Compound  Symmetry  Case  Theory  Remark  Result  observed
Li3CrB2O6  P21/c  -  PBE+U  -  lattice constant a 4.767 Å; lattice constant b 5.790 Å; lattice constant c 9.310 Å; β of the conventional cell 120.1 °  -
Ge2SiZr  #156  -  DFT-PBEsol  doubtful: it includes the strain energy of another functional's geometry  formation energy 0.30 eV/atom  -
Al6NbTi2  #21  -  DFT-r2SCAN  -  density of states within about 0.2 eV of the Fermi level 0.984 states/eV per atom  -
anhydrite (CaSO4)  Cmcm  -2.4% biaxial strain in the (001) plane, other dimensions held  DFT-PBEsol  without LO-TO splitting  highest zone-center phonon frequency 1126 cm-1  unstrained CaSO4 (Cmcm): highest zone-centre phonon = 1160 cm⁻¹ (Raman)
CdFe5O8  #216  -  DFT-PBE  -  volume 11.5 Å³/atom  -
AgCsO  #139  +2% biaxial strain in the (001) plane, other dimensions held  DFT-PBE  -  energy relative to the unstrained cell 3.343 meV/atom; mean in-plane stress, positive in tension 0.893 GPa  -
tetragonal BiLaOS2  -  -  PBE+rVV10L  -  computed band gap 0.86 eV  band gap = 1.1 eV (layered BiS2-type, ceramic, 300 K, ultraviolet photoemission)
NaSbTe2  #166  +3.6% uniaxial strain along [0001]  PBE+D3(BJ)  doubtful  lowest optical phonon at the zone centre (negative if imaginary) 87.31 cm⁻¹  -
Nb3O8W  #65  at 3 GPa  rSCAN  -  density of states within about 0.4 eV of the Fermi level 0.409 states/eV per atom  -
NbFe3  Fm-3m  on the lattice of NbW3  SevenNet-l3i5 (machine-learned potential)  without LO-TO splitting  highest zone-center phonon frequency 51 cm-1  -
NiVAs2  Pmn21  +0.8% uniaxial strain along [100]  DFT-PBE  -  density of states within about 0.2 eV of the Fermi level 0.504 states/eV per atom; spin polarisation near the Fermi level -51.63 %; largest spin moment on one atom 1.018 μB  -
Pb2ZrTiO6  Amm2  -  DFT-PBEsol  without LO-TO splitting  highest zone-center phonon frequency 788 cm-1  -
BaCuFeO5Y  #99  +1.2% biaxial strain in the (001) plane  DFT-PBEsol  -  volume 12.6 Å³/atom  -
Li2O6OsPt  #148  -1% biaxial strain in the (0001) plane  DFT-PBE  -  density of states within about 0.2 eV of the Fermi level 0.421 states/eV per atom; energy relative to the unstrained cell 1.666 meV/atom; mean in-plane stress, positive in tension -2.284 GPa  -
ScNbO4  P-4m2  -  DFT-PBE  -  hole mass (harmonic mean over directions) 1.426 m_e  -
BrTl  #216  on the lattice of TlCl  DFT-PBEsol  -  computed band gap 2.43 eV  unstrained BrTl (Pm-3m): band gap = 2.68 eV
CaCoCr4O8  #216  -  DFT-r2SCAN  not the ground state  density 4.643 g/cm³; mean distance to the nearest neighbour 2.000 Å; lattice constant a 8.537 Å; mean distance from the Ca site to its 4 nearest neighbours 2.136 Å  -
AuCuSb  #25  -  PBEsol+D3(BJ)  -  density of states within about 0.2 eV of the Fermi level 0.361 states/eV per atom  -
ZrTiC2  P-6m2  -  PET-OMAD-S (machine-learned potential)  -  bulk modulus 219 GPa  -
delafossite CuAlO2  R-3m  -  DFT-r2SCAN  -  mean electron effective mass 0.71 m_e  -
GaN3Sc2  #164  +1% biaxial strain in the (0001) plane, other dimensions held  DFT-HSE06  -  computed smallest direct gap 3.247 eV  -
anatase O2Ti  -  -1.2% biaxial strain in the (001) plane  GFN1-xTB (tight binding)  -  energy relative to the unstrained cell 2.005 meV/atom; mean in-plane stress, positive in tension -2.615 GPa  -
BN  #187  -  DFT (LDA)  -  volume 5.7 Å³/atom  BN (F-43m): volume = 5.91 Å³/atom (diffraction)
Au2Ga2SSe3  #156  -  PBE+D3(BJ)  -  formation energy -0.12 eV/atom  -